Simulation summary

Na5InSe2S2 (space group P21), -0.5% uniaxial strain along [001] by PBEsol → average electron effective mass 0.23 m_e
RhCoAu2 (space group No. 12) by PBE → total magnetic moment per atom 0.62 μB per atom
cubic perovskite PbSnO3 (space group Pm-3m), -1% uniaxial strain along [001] by vdW-DF-C09 → calculated minimum direct band gap 2.124 eV; vs experiment: unstrained PbSnO3 (Fd-3m): band gap 2.8 eV (powder, UV-vis diffuse reflectance)
ordered Ba0.5Sr0.5F2 (space group No. 227) by SevenNet-0+D3(BJ) (machine-learned potential) → formation energy per atom -3.95 eV atom⁻¹
B3NP2 (space group Imm2), +2% biaxial strain in the (100) plane by HSE06@PBE → calculated minimum direct band gap 1.713 eV
Ag5NiSn2 (space group No. 6), (100) plane strained biaxially by +1% by PBEsol → lattice parameter a 4.923 Å, cell length b 4.693 Å, unit cell dimension c 5.980 Å, crystallographic density D_x 10.04 g cm⁻³, mean nearest-neighbour (NN) spacing 2.806 Å, distance from tin to the closest atom in its first coordination shell 2.745 Å
HfVSe4, 2D sheet, +2% equibiaxial in-plane strain by PBEsol → total magnetic moment per atom 0.18 μB per atom
HfWO5 (space group No. 31) by MACE-MPA-0 (machine-learned potential) → V/N 14.7 Å^3/atom